Calculated properties

Calculations on CuPN2 (I-42d) with PBEsol+D3 yield a cell volume per atom of 9.5 Å3/atom.

Calculations on rhombohedral Fe3Pt2Mn3 (R-3m) (at 3 GPa) with PBEsol (remark: not the ground state) yield a cell volume per atom of 12.4 Å3/atom.

With GFN1-xTB (tight binding), we obtain for ZrPd8 (I4/mmm) (at 4 GPa) a cell volume per atom of 16.1 Å3/atom.

Calculations on MgCd4O5 (I4/m) (+1% uniaxial strain along [100]) with r2SCAN yield a cell volume per atom of 12.5 Å3/atom.

With PBEsol, we obtain for orthorhombic GaScYN3 (Imm2) (at 5 GPa) a cell volume per atom of 11.5 Å3/atom.

When HgSe (F-43m) is measured, the volume is 28.07 Å³/atom (diffraction). Calculations on wurtzite HgSe (P63mc) with r2SCAN yield a cell volume per atom of 29.6 Å3/atom.

With r2SCAN, we obtain for CaMn2Sb2 (P-3m1) (remark: not the ground state; doubtful: it relaxed to a cell whose proportions differ from the given one's by over 8%) a cell volume per atom of 27.2 Å3/atom.

Calculations on orthorhombic Ti2Ca2S3O3 (Fmm2) with PET-OMat-S (machine-learned potential) yield a cell volume per atom of 16.4 Å3/atom.

When unstrained CrNa2O4 (Cmcm) is measured, the volume is 13.84 Å³/atom (diffraction). With LDA, we obtain for rhombohedral CrNa2O4 (R-3) (-1% biaxial strain in the (0001) plane) a cell volume per atom of 13.8 Å3/atom.

With PET-OMat-S (machine-learned potential), we obtain for trigonal CaCsSbCl6 (P312) a cell volume per atom of 37.9 Å3/atom.

With SevenNet-0 (machine-learned potential), we obtain for orthorhombic Ce3CaSe4 (Cmmm) a cell volume per atom of 26.6 Å3/atom.

Calculations on K2CdSiTe4 (Fmm2) with HSE06 yield a cell volume per atom of 33.8 Å3/atom.

Calculations on orthorhombic PdAg2Sr (Cmcm) with r2SCAN yield a cell volume per atom of 22.1 Å3/atom.

Calculations on monoclinic Ga3AlP2As2 (Cm) (at 1 GPa) with PBEsol yield a cell volume per atom of 21.2 Å3/atom.

Experimentally, unstrained WLa2O6 (Pmn21) has a volume of 15.04 Å³/atom (298 K, diffraction). Calculations on high-temperature WLa2O6 (-1.5% biaxial strain in the (001) plane) with PBEsol yield a cell volume per atom of 14.6 Å3/atom.

Calculations on monoclinic NiMnSeS3 (Cm) with rev-vdW-DF2 yield a cell volume per atom of 16.9 Å3/atom.

Calculations on AuAl8 (I4/mmm) with SG4 yield a cell volume per atom of 16.1 Å3/atom.

Calculations on cubic CrRb3Se4 (I-43m) with PBEsol yield a cell volume per atom of 33.2 Å3/atom.

With HSE06, we obtain for Al5PSb4 (R3m) (+1.5% biaxial strain in the (0001) plane) a cell volume per atom of 28.1 Å3/atom.

With PBEsol, we obtain for tetragonal BiNi6Cr (P4/mmm) a cell volume per atom of 12.1 Å3/atom.

In experiments on Ca2IrO4 (P-62m), the volume is 11.70 Å³/atom (diffraction). Calculations on Ca2IrO4 (I4/mmm) with OFR2 yield a cell volume per atom of 12.7 Å3/atom.

Calculations on WNb2Ge2Si4 (C2/m) with MACE-MPA-0 (machine-learned potential) yield a cell volume per atom of 14.8 Å3/atom.

With MACE-MPA-0 (machine-learned potential), we obtain for rhombohedral Ga2B3NP4 (R3m) (remark: doubtful: it relaxed to a cell whose proportions differ from the given one's by over 8%) a cell volume per atom of 13.1 Å3/atom.

With PET-OMAD-S (machine-learned potential), we obtain for monoclinic Au3Cu2La2 (C2/m) (at 1 GPa) a cell volume per atom of 19.9 Å3/atom.

With HSE06, we obtain for orthorhombic GeSi5 (C222) (-1.5% biaxial strain in the (001) plane) a cell volume per atom of 20.1 Å3/atom.

Calculations on monoclinic In2CuAuSe2Te2 (C2) with r2SCAN yield a cell volume per atom of 28.9 Å3/atom.

Calculations on orthorhombic SnSrS2 (Amm2) with mBEEF yield a cell volume per atom of 25.6 Å3/atom.

With PET-MAD-S 1.6 (machine-learned potential), we obtain for tetragonal Ga2Zn4N (I41/amd) a cell volume per atom of 14.5 Å3/atom.

Calculations on tetragonal InCs2F5 (P4/mmm) (+0.75% biaxial strain in the (001) plane) with SevenNet-0 (machine-learned potential) yield a cell volume per atom of 25.4 Å3/atom.

With PBEsol, we obtain for GaAlBSb3 (Cm) a cell volume per atom of 24.8 Å3/atom.

Calculations on Cs2Rb2HgSb2 (R-3m) (+1% biaxial strain in the (0001) plane) with r2SCAN yield a cell volume per atom of 53.8 Å3/atom.

Calculations on orthorhombic Ga2Ca5P4 (Cmce) with PET-OMat-S (machine-learned potential) yield a cell volume per atom of 27.5 Å3/atom.